We ran r2SCAN meta-GGA on TiNbCN (R3m) and found that its room-temperature resistivity is 22.9 micro-ohm cm.
When δ′-NbN (P63/mmc) (+1.2% biaxial strain in the (0001) plane) is calculated with PET-MAD-S 1.6 (machine-learned potential), the E_strained − E_unstrained is 5.998 meV atom⁻¹ and the direction-averaged in-plane stress σip (positive for tension) is 7.360 GPa.
We ran GGA-PBEsol on Al1 Ga1 P2 (#115) (+1.2% biaxial strain in the (110) plane) (remark: doubtful) and found that its direction-averaged in-plane stress σip (positive for tension) is 1.357 GPa.
When BN (Fmm2) (-0.5% biaxial strain in the (010) plane) is calculated with GFN1-xTB (tight binding), the average volume per atom is 9.2 A^3/atom. When unstrained BN (F-43m) is measured, the volume is 5.91 Å³/atom (diffraction).
When C2 Mo1 Ta1 V1 (#160) is calculated with PET-OMat-S (machine-learned potential), the average volume per atom is 11.6 A^3/atom.
We ran GLLB-SC on delafossite CuGaO2 (at 15 GPa) and found that its calculated lowest direct bandgap is 3.401 eV. In experiments on CuGaO2 (Pna21), the optical gap is 1.47 eV (at an unstated temperature, by diffuse reflectance, on a powder).
We ran GGA-PBEsol on Cu1 Sc1 (#221) (on the lattice of YCu) (remark: without LO-TO splitting) and found that its highest optical phonon frequency at Γ is 122 cm⁻¹.
We ran GFN1-xTB (tight binding) on Al2 As1 In1 P2 (#119) and found that its average volume per atom is 22.9 A^3/atom.